DFT results

La<sub>2</sub>Ni<sub>2</sub>Cd in No. 65, (010) surface
functional: the study of adsorption in HSE06+D4 (starting from r²SCAN's structures)
OH adsorption energy (HSE06+D4): -1.76 eV
energy of adsorption of chlorine from D4-corrected HSE06: -2.78 eV
E<sub>ads</sub>(Cl) − E<sub>ads</sub>(OH) (HSE06+D4): -1.02 eV

ZrHg in P4/mmm
functional: r2SCAN
calculated density: 11.35 g/cc
decomposition energy (negative if stable): -50 meV per atom
DOS(E<sub>F</sub>): 0.55 per eV per atom

KSmS<sub>2</sub> in No. 166
functional: r²SCAN+rVV10
remark: 4f moments left out
net magnetic moment μ: 0.00 μ_B/atom

Y<sub>2</sub>P<sub>4</sub>O<sub>13</sub> in No. 15
functional: r²SCAN+rVV10
average volume per atom: 12.8 Å^3/atom
expt.: Y2P4O13 (C2221): volume 13.56 Å³/atom (diffraction)

antiperovskite La<sub>3</sub>AlN in No. 221, (110) surface
functional: r2SCAN
vacuum work function: 2.14 eV

TiNiAs in No. 62
functional: r2SCAN
calculated density: 7.38 g/cc
decomposition energy (negative if stable): -36 meV per atom
cohesive energy (E<sub>coh</sub>): 4.89 eV/atom
DOS(E<sub>F</sub>): 0.65 per eV per atom

Ho4In3 in R-3
functional: r²SCAN+rVV10
elongation ratio of the Wulff shape: 1.01
flatness of the Wulff construction: 1
relative area of the most exposed facet family in the Wulff construction: 34 %
⟨γ⟩_Wulff: 1.22 J m⁻²
5 nm particle formation energy: -0.292 eV/atom
ECS sphericity: 0.95

RuRh5 in Cmmm, dilute Cu solute
functional: r2SCAN
copper heat of solution: 0.16 eV
heat of solution of copper at its solubility limit: 0.16 eV
volume change per Cu solute atom: -1.3 Å³
heat of solution at saturation minus that from the element: 0.00 eV